Computed values

| Formula | Space group | System | Method | Remark | Result | measured |
|---|---|---|---|---|---|---|
| pyrochlore La<sub>2</sub>Ti<sub>2</sub>O<sub>7</sub> | No. 227 | - | PBE | - | volume 13.1 Å³/atom | La2Ti2O7 (P21): volume 12.65 Å³/atom (diffraction) |
| AlAs2CaLi | Pmmm | fixed LiCaAlP2 cell | PBE | doubtful | density of states within about 0.2 eV of the Fermi level 0.479 states/eV per atom | - |
| HfPtS<sub>4</sub> | No. 10 | -2% biaxial strain in the (100) plane | PBE0@PBE | - | computed band gap 1.81 eV | - |
| Al<sub>3</sub>Sb<sub>2</sub>As | No. 119 | - | PET-OMat-S (machine-learned potential) | - | bulk modulus 54 GPa | - |
| NbCo | Pm-3m | - | PBEsol | - | density of states within about 0.4 eV of the Fermi level 1.144 states/eV per atom; highest zone-centre vibration of the computed cell 205.9 cm⁻¹; largest spin moment on one atom 1.125 μB | - |
| Sr<sub>2</sub>GaTaO<sub>6</sub> | No. 87 | - | PBE | - | volume 12.7 Å³/atom | volume 12.27 Å³/atom (298 K, diffraction) |
| ordered Zr<sub>0.125</sub>Ti<sub>0.875</sub>Si | No. 47 | +2% uniaxial strain along [100] | MACE-MPA-0 (machine-learned potential) | - | volume 15.1 Å³/atom | - |
| Cd5SSe2Te2 | R3m | +0.5% uniaxial strain along [0001] | Stillinger-Weber (force field) | - | volume 29.5 Å³/atom | - |
| MgCdS2 | P3m1 | on the lattice of MgCdSe2 | r2SCAN | - | computed band gap 1.99 eV | - |
| Rb<sub>2</sub>TaNbO<sub>6</sub> | No. 225 | - | PBEsol | - | formation energy -2.63 eV/atom | - |
| Ag | - | - | AM05 | - | volume 16.6 Å³/atom | volume 16.87 Å³/atom (diffraction) |
| Fe<sub>9</sub>Cu<sub>3</sub>C<sub>5</sub> | No. 189 | - | PBE | - | net magnetic moment 0.72 μB/atom | - |